C14H20O2S (P1): theory against experiment

### Volume
| source | value | notes |
|---|---|---|
| r2SCAN+rVV10 | 8.93 Å³/atom | calculated |
| lab | 9.97 Å³/atom | 296 K, diffraction |